First-principles data

Formula & Symmetry & System & Method & Remark & Computed band gap [eV] & experimental value \\
\hline
HfAl2CdO6 & P-3m1, trigonal & biaxially strained by +3% in the (0001) plane, cell otherwise fixed & HSE06@PBE & - & 3.28 & - \\
ordered Mg0.5Zn0.5O & Imma, orthorhombic & - & HSE06@PBE & - & 3.96 & Mg0.5Zn0.5O (alloy, P63mc): band gap 4.5 eV (film) \\
InSc2YN4 & I-4m2, tetragonal & - & HSE03 & - & 1.57 & - \\
PdPtRu3Si5 & P4mm, tetragonal & - & PBE & - & 0.00 & - \\
InGaAlSb3 & P3m1 & +0.5% biaxial strain in the (0001) plane & r²SCAN & - & 0.00 & - \\
Bi2CoHf6 & P-62m, hexagonal & - & PBEsol & - & 0.00 & - \\
AgCuS & P4/nmm & at 12 GPa & LDA & - & 0.00 & AgCuS (room-temperature orthorhombic (beta), Cmc21) at ambient pressure: band gap 0.9 eV (optical diffuse reflectance) \\
MnTaB4 & R3m, rhombohedral & - & PBEsol & - & 0.00 & - \\
Bi2O2Se & I4/mmm, tetragonal & -2.4% [001] uniaxial strain & PW91 & - & 0.44 & - \\
HgMnSe2 & Cm, monoclinic & - & PBE0 & - & 1.67 & - \\
Ti5Ge3 & P63/mcm, hexagonal & - & PBE & - & 0.00 & band gap 0 eV (metallic, no gap) \\
CdHgC2O6 & R-3, rhombohedral & +4.5% (0001) biaxial strain & HSE06+D3(BJ) & - & 2.77 & - \\
PtCoFe2 & P2/m, monoclinic & keeping the Fe2CoNi lattice & PBE & - & 0.00 & - \\
AlGaRb6O6 & Cm, monoclinic & - & HSE06@PBE & - & 3.98 & - \\
B3 ZnO & - & - & GW (G0W0 from PBE) & - & 1.67 & band gap 3.27 eV (zinc blende) \\
Cr2NCl & P3m1, trigonal & - & PBEsol & doubtful & 0.00 & - \\
ZrSiC2 & Cm, monoclinic & - & LDA & - & 0.30 & - \\
SnAuCu2 & F-43m, cubic & - & PBE & - & 0.00 & - \\
Ga2MgNaGe2 & P3m1, trigonal & - & AM05 & - & 0.00 & - \\
cubic SbNa3 & - & - & PBE+D3(BJ) & - & 0.62 & SbNa3 (α, P63/mmc): band gap 1.1 eV \\
Pd3Fe2Mn & P4/mmm, tetragonal & +3% shear, axes [001] and [100] & WC & - & 0.00 & - \\
Bi2InN3 & I4/mmm & - & PBE & - & 0.00 & - \\
Ag3W4 & Fmm2, orthorhombic & -1.5% [001] uniaxial strain & r²SCAN & - & 0.00 & - \\
NbMo3S8 & P-6m2 & -0.75% uniaxial strain along [0001] & PBE+D3(BJ) & - & 0.00 & - \\